Calculated properties

Ge$_{4}$Hf$_{3}$Si$_{4}$V (C222) by DFT (PBEsol) → average volume per atom 15.7 Å3/atom
TiSi2-type Ge$_{2}$Ti (010), 6.4 Å film by DFT (PBEsol) → electron work function 4.64 eV
rock salt ClK (001), 12.4 Å film by PBE+D3(BJ) → VBM depth below vacuum 6.22 eV; vs measured: ClK (Fm-3m): ionisation energy 8.6 eV (slow-electron absorption)
Ge$_{2}$STe (P2$_{1}$/m) by GW (G0W0 from PBE) → computed energy band gap 0.43 eV
Nb$_{5}$S$_{2}$Se$_{2}$ (001) (C2/m), 6.9 Å film by DFT (PBEsol) → computed energy band gap 0.00 eV
CoN$_{3}$Th$_{2}$ (100) (Immm), 3.5 Å film by PET-OMat-S (machine-learned potential) → surface energy σ 1.15 J/m²
MoCrC2 (P-3m1), (10-10) surface, 7.3 Å film by DFT (PBEsol) (remark: doubtful) → average nearest-neighbor distance ⟨d$_{NN}$⟩ 2.011 Å, extent of the slab's atomic coordinates along the surface normal 5.934 Å, shortest interatomic distance 1.939 Å
B$_{6}$Y (Pm$\bar{3}$m), neutral Y monovacancy (VY), 28-atom cell, Y-rich by DFT-LDA (remark: doubtful: it includes the strain energy of another functional's geometry) → defect formation enthalpy ΔH$_{f}$ 3.49 eV
S$_{6}$Ti$_{2}$Zr (P$\bar{3}$m1), neutral Zr-on-Ti antisite (ZrTi), 36-atom cell by r2SCAN+D3(BJ) → average outward relaxation of the first-neighbor shell around the defect 0.092 Å, maximum atomic displacement in the host lattice 0.093 Å
In$_{2}$NP (P3m1), Ga atom occupying an In lattice site (GaIn) (next to 3 N and 1 P), 1 in 18 by DFT-LDA (remark: doubtful: it includes the strain energy of another functional's geometry) → substitutional energy 0.07 eV
O$_{4}$VW (010) (Cmmm), 13.7 Å film by WC (remark: doubtful: it includes the strain energy of another functional's geometry) → surface energy σ 0.91 J/m²
BiNaSeTe (11$\bar{2}$0) (R3m), 8.7 Å film by DFT (PBE) → average nearest-neighbor distance ⟨d$_{NN}$⟩ 2.825 Å, extent of the slab's atomic coordinates along the surface normal 7.035 Å, shortest interatomic distance 2.704 Å
MoNbS$_{4}$ (Cm), P atom occupying a S lattice site (PS) (site 3 of 4), 1 in 24 by r2SCAN+rVV10 → electronic DOS in a window of about ±0.4 eV centered on the Fermi energy 0.491 states/eV per atom
B2 MoW (110) (Pm$\bar{3}$m), 6.7 Å film by DFT (PBEsol) → computed energy band gap 0.00 eV
PdSeS (P213) by r2SCAN meta-GGA (remark: doubtful: the average over energy may be far from the value at the Fermi level itself, and can even change the other way) → electronic DOS in a window of about ±0.4 eV centered on the Fermi energy 0.536 states/eV per atom
Al$_{2}$S$_{6}$Zn$_{3}$ (R3), P atom occupying a S lattice site (PS) (site 4 of 4), 4.17% P by HSE06 hybrid DFT → computed widest gap in the density of states around E$_{F}$ 3.183 eV, computed energy of the lowest unoccupied state relative to the highest occupied state 0.472 eV, total spin magnetic moment of the cell 1 μ_B, largest on-site spin moment 0.215 μ_B
Au$_{2}$CuSn$_{3}$ (P$\bar{3}$m1) by PET-OMAD-S (machine-learned potential) → formation energy per atom -0.17 eV/atom
MnNi$_{9}$Pt$_{2}$ (P2/m), Ag atom occupying a Pt lattice site (AgPt), 1 in 4 by DFT (PBEsol) → substitutional energy 1.04 eV
Cu$_{2}$O (111) (Pn$\bar{3}$m), 4.9 Å film by vdW-DF-cx → E$_{vac}$ − E$_{CBM}$ 4.51 eV; vs measured: Cu2O (cuprite, Pn-3m): electron affinity 3.2 eV
VTaC2 (P4/mmm), (110) surface, 10.9 Å film by DFT (PBEsol) (remark: doubtful: it includes the strain energy of another functional's geometry) → surface energy σ 1.69 J/m²
AlGaN$_{2}$ (C222), Cd atom occupying an Al lattice site (CdAl), under -1.5% of biaxial strain in the (110) plane ({100} on the underlying cubic axes), 1 in 8 by PBE+D3(BJ) (remark: doubtful: the moment doesn't fit the electron count, so bands are partly filled on this k-mesh) → total spin magnetic moment of the cell 0.602 μ_B, largest on-site spin moment 0.037 μ_B
FeMnNiPd (110) (Pmm2), 8.5 Å film by DFT-LDA → net magnetic moment μ 1.91 Bohr magnetons per atom
Mg3Zn2CdTe6 (Cm) by GLLB-SC → harmonic average of the effective mass of holes over crystal directions 0.307 m₀
GeN$_{2}$OSi (P2$_{1}$), As atom occupying an O lattice site (AsO), 16.7% As by r2SCAN meta-GGA → total spin magnetic moment of the cell 1 μ_B, largest on-site spin moment 0.396 μ_B